lead monoxide (space group P6_3/mmc), on the lattice of BaO by TASK => calculated energy band gap 0.8 eV; vs expt.: unstrained PbO (α-PbO litharge, tetragonal, P4/nmm): band gap 1.92 eV
scandium mononitride (space group P-6m2) by r²SCAN => calculated energy band gap 0.2 eV; vs expt.: ScN (Fm-3m): band gap 0.9 eV
NNi8 (space group Fm-3m) by PBEsol+DMFT => calculated energy band gap 0.0 eV
As4Ga4HgSe (space group R3m) by HSE06 => calculated energy band gap 0.9 eV
B2 ruthenium aluminide, -4.5% uniaxial strain along [111] by r2SCAN+rVV10 => calculated energy band gap 0.0 eV; vs expt.: unstrained RuAl (Pm-3m): band gap 0 eV (metallic, no gap)
CdLiNaO2 (space group P3m1) by HSE06 => calculated energy band gap 2.5 eV
CsO2Sb (space group C2/c), on the lattice of RbSbO2 by PBEsol => calculated energy band gap 2.3 eV
CrF6Zn (space group R-3), +1.2% uniaxial strain along [0001] by HSE06 => calculated energy band gap 3.2 eV